Calculated properties

InGeS$_{3}$ [#162]; r²SCAN; volume: 24 Å³ per atom
V$_{2}$MoSnH [#40]; r²SCAN; magnetic moment: 0.0 μB per atom
elpasolite Rb$_{2}$NaGaF$_{6}$; r²SCAN; bulk modulus: 49 GPa
TiMnFe$_{4}$ [#164]; r²SCAN; density: 7.14 g/cm³; energy above competing phases: 88 meV/atom; cohesive energy: 4.46 eV/atom; states at Fermi level: 0.76 per eV per atom
Bi$_{5}$Ir$_{2}$O$_{12}$ [#12]; r²SCAN; volume: 14 Å³ per atom
Sc6Co2Ge [P-62m]; r²SCAN; bulk modulus: 79 GPa
YVFe$_{11}$ [#44]; r2SCAN+DMFT at 600 K with a fixed double counting, paramagnetic; paramagnet's gap by DMFT: 0.0 eV; largest instantaneous local moment along one axis by DMFT: 2.33 μB; paramagnet's largest lasting local moment along one axis by DMFT: 1.63 μB
PbTiO3 [R-3]; HSE06+D3; volume: 15 Å³ per atom; vs experiment: PbTiO3 (P4mm): volume = 12.66 Å³/atom (90 K, diffraction)
AgVI$_{3}$ [#62]; r²SCAN; formation energy: -0.6 eV per atom
Bi2FeGaO6 [P1]; HSE; volume: 13 Å³ per atom
In4GeS4 [Pa-3], (111) surface; r²SCAN; ionization energy: 5.7 eV
vacancy-ordered double perovskite Cs2TeBr6 [Fm-3m]; r2SCAN+rVV10; magnetic moment: 0.0 μB per atom
LuCu$_{6}$O$_{8}$ [#225]; r2SCAN+U; density: 5.81 g/cm³; energy above competing phases: 60 meV/atom
CaMgAg [#62]; r²SCAN; calculated band gap: 0.0 eV
Mn2Ga5 [P4/mbm], (100) surface; r²SCAN; surface energy: 1.0 J/m²
Cu$_{2}$FeI$_{4}$ [#121]; r2SCAN+U; bulk modulus: 21 GPa